Formula  Space group  System  Functional  Remark  Result  measured
Cd3PbSe2Te2  Pm, #6  -  HSE06@PBE  -  computed E_g^dir 1.634 eV  -
Ti2CN  P3m1  -1.2% uniaxial strain along [0001]  LDA  -  computed band gap 0.0 eV  -
AlAg2Co2Sb  P3m1, #156  in the Co2Ag2AlAs lattice  LDA  -  density of states N(E) averaged over approximately E_F ± 0.2 eV 0.742 states/eV per atom  -
ZnSn2O3  C2/m, #12  (001) plane strained biaxially by +2%  r2SCAN  -  average in-plane normal stress (+ tensile, − compressive) 2.996 GPa  -
W3MoS2Se6  -  two-dimensional (2D) nanosheet, +3% in-plane biaxial strain  PBE  -  computed band gap 1.1 eV  -
Al2GaSb3  P3m1, #156  -  PBE  -  computed E_g^dir 0.532 eV  -
willemite-II silicon nitride  -  (110) plane strained biaxially by -4.5%  GFN1-xTB (tight binding)  doubtful  hole conductivity effective mass (directional harmonic mean) 2.167 m₀  -
NbV2TiO8  Pm, #6  -1.5% uniaxial strain parallel to [001]  PBEsol  -  density of states N(E) averaged over approximately E_F ± 0.4 eV 0.326 states/eV per atom; spin polarization ratio near the Fermi energy 46.65 %; highest spin magnetic moment among all atomic sites 0.918 Bohr magnetons; strain energy per atom 0.570 meV/atom; uniaxial normal stress (compression negative) -0.603 GPa  -
AlYN2  R3m, #160  -  PBE  -  mean atomic volume 14 A^3/atom  -
PbAg4SrO4  C2, #5  (010) plane strained biaxially by -3%  PBE  -  mean atomic volume 19 A^3/atom  -
GeSSe  -  sheet, on the lattice of SnSSe  PBE  doubtful  VBM depth below vacuum 6.8 eV  -
Mo3Hf2C5  R-3m, #166  (0001) plane strained biaxially by +3%  PBEsol  -  computed band gap 0.0 eV  -
Sn4AuIn4Ag  C2, #5  (010) plane strained biaxially by +0.8%  PET-OMat-S (machine-learned potential)  -  strain energy per atom 0.473 meV/atom; average in-plane normal stress (+ tensile, − compressive) 0.345 GPa  -
LiLaAg2  P4/mmm  +0.8% uniaxial strain along [110]  PBE  -  mean atomic volume 24 A^3/atom  -
VTiO4  Cmmm, #65  -  PBE  -  total DOS at the Fermi energy 0.476 states/eV per atom; spin polarization ratio near the Fermi energy 100 %; highest spin magnetic moment among all atomic sites 0.953 Bohr magnetons  -
cubic perovskite NiCaH3  -  -  PBEsol  -  mean atomic volume 8 A^3/atom  volume = 8.96 Å³/atom (diffraction)
ferrous chloride (FeCl2)  C2/m, #12  +1.5% uniaxial strain parallel to [010]  rev-vdW-DF2  not the ground state  magnetization M 0.0 Bohr magnetons per atom  unstrained FeCl2 (R-3m): saturation moment per atom = 1.467 μB (single crystal, in a saturating field, 4.2 K, saturation magnetisation above the metamagnetic transition)
NbTaAsP  Imm2, #44  -  WC  -  density of states N(E) averaged over approximately E_F ± 0.2 eV 0.171 states/eV per atom  -
In2Ba3O3S3  Imm2, #44  -  PBEsol  -  average electron effective mass 0.40 m₀  -
Mg3ZnO4  Cmmm  +2.4% biaxial strain in the (001) plane, other dimensions held  HSE06+D3(BJ)-ATM  -  computed band gap 4.8 eV  -
CuPt-ordered GaInAs2  -  (0001) plane strained biaxially by +1.5%  PET-OMat-S (machine-learned potential)  -  mean atomic volume 27 A^3/atom  -
SnGeO2  P4/nmm  -  rev-vdW-DF2  -  mean atomic volume 16 A^3/atom  -
AgCoRhNb  Pmmm, #47  under biaxial strain of +3% in the (001) plane, other dimensions fixed  WC  -  density of states N(E) averaged over approximately E_F ± 0.2 eV 0.285 states/eV per atom; average Fermi velocity 3.515 10⁵ m/s  -
δ-Ni2Al3  P-3m1, #164  -  PBE  -  mean atomic volume 14 A^3/atom  -
SnCdCu2O4  P4mm, #99  -  optB88-vdW  doubtful  highest spin magnetic moment among all atomic sites 0.001 Bohr magnetons  -
Nb4TaN5  Amm2, #38  (001) plane strained biaxially by +0.8%  PET-MAD-S 1.6 (machine-learned potential)  -  strain energy per atom 2.676 meV/atom; average in-plane normal stress (+ tensile, − compressive) 4.925 GPa  -
Sb2CuSn  Fm-3m, #225  -  PBE  doubtful  density of states N(E) averaged over approximately E_F ± 0.2 eV 0.461 states/eV per atom  -
Hg4SeTe3  R3m, #160  -  PET-OMAD-S (machine-learned potential)  without LO-TO splitting  ω_max(Γ) 160 cm-1  -
Hg2PBr  R3m, #160  -  LDA  -  mean atomic volume 28 A^3/atom  -
AlGaO3  Cm, #8  (001) plane strained biaxially by +0.5%  PBE+D3(BJ)  -  hole conductivity effective mass (directional harmonic mean) 4.170 m₀  -
AlYSc2N4  Cm, #8  in the Sc2AlInN4 lattice  r2SCAN+D3(BJ)-ATM  -  computed band gap 0.6 eV  -
CuBa2Se3  P-6, #174  -  LDA  -  density of states N(E) averaged over approximately E_F ± 0.2 eV 0.992 states/eV per atom; highest spin magnetic moment among all atomic sites 0.000 Bohr magnetons  -